Simulation summary

* Mg2ScNi9 [R-3m], +2% biaxial strain in the (0001) plane: PET-OMat-S (machine-learned potential) volume 13.2 Å³/atom
* tetragonal Fe2ZnGa intermetallic [I4/mmm, #139]: PET-OMat-S (machine-learned potential) shear modulus (Hill average) 37.52 GPa, Young's modulus (Hill average) 101.5 GPa, Poisson's ratio (Hill average) 0.353
* ZrVSb [I4/mmm]: MS0 volume 19.3 Å³/atom
* trigonal Nb3S2Te4 [P3m1, #156], at 4.5 GPa: r²SCAN+D3(BJ) lattice constant a 3.465 Å, lattice constant c 19.55 Å, density 6.973 g/cm³, mean distance to the nearest neighbour 2.663 Å, mean distance from the Nb site to its 6 nearest neighbours 2.665 Å
* A15 Ta3Au [Pm-3n, #223], +1.2% uniaxial strain along [110]: r2SCAN meta-GGA density of states within about 0.2 eV of the Fermi level 1.370 states/eV per atom, energy relative to the unstrained cell 0.997 meV/atom, uniaxial stress, positive in tension 1.726 GPa
* orthorhombic CH3SiNO [Pnma, #62], at 2 GPa: r²SCAN+D4 computed smallest direct gap 6.040 eV
* MoPt2-type VPt2: DFT (PBEsol) volume 14.2 Å³/atom [measured: volume = 14.39 Å³/atom (diffraction)]
* cubic NbRuCoIr intermetallic [F-43m, #216]: MS-PBEl magnetic moment 0.70 μB/atom